NaBN2H6 (P21/c): calculated and measured properties

Volume. Calculations give 8.91 Å³/atom with DFT-r2SCAN. Measurements give 9.18 Å³/atom (298 K, diffraction).